compound & symmetry & expt. & functional & volume [Å3/atom] \\
\hline
WRe3OsAl5 & P4mm & - & r2SCAN & 14 \\
K2NaInAs2 & Ibam & volume = 29.26 Å³/atom (diffraction) & HSEsol & 29 \\
TiTa₂Os₅ & P4/mmm & - & PBE & 15 \\
rhombohedral BaTiO₃ & - & volume = 12.83 Å³/atom (diffraction) & r2SCAN & 13 \\
Ca₃Al & Cmcm & - & PBE & 35 \\
TiVAlN & P-3m1 & - & r2SCAN & 12 \\
K₂NiMnF₆ & I4/mmm & - & r2SCAN+U & 14 \\
NbSeI₃ & C2/c & - & r2SCAN+D4 & 35 \\